Computed values

HSE06+D3(BJ) predicts that PtN2O2 (R-3m) has an onset of the high-absorption region (α ≥ 10/μm) of 3.913 eV, a reflectance at 589 nm of 14.47 %, a refractive index n (λ = 589 nm) of 2.228, a k (589 nm) of 0.000, a refractive index n (λ = 193 nm) of 1.651 and a k (193 nm) of 1.573.
r2SCAN+D3(BJ) gives La2Te2S (R-3m) (-3% biaxial strain in the (0001) plane) an average volume per atom of 34.1 Å³/atom.
DFT-r2SCAN gives monoclinic Pt4Al5In (Cm, No. 8) an average volume per atom of 16.6 Å³/atom.
Measurements on unstrained TiNiSn (F-43m) find a Debye temperature of 417 K (calorimetric, low-temperature specific heat). SevenNet-0 (machine-learned potential) gives cubic titanium nickel tin (F-43m, No. 216) (on the lattice of ZrNiSn) a longitudinal wave speed c_L in a polycrystal of 4.013 km s⁻¹, a transverse sound velocity v_t of the polycrystalline aggregate of 1.882 km s⁻¹ and a Debye temperature derived from elastic moduli of 234.4 K.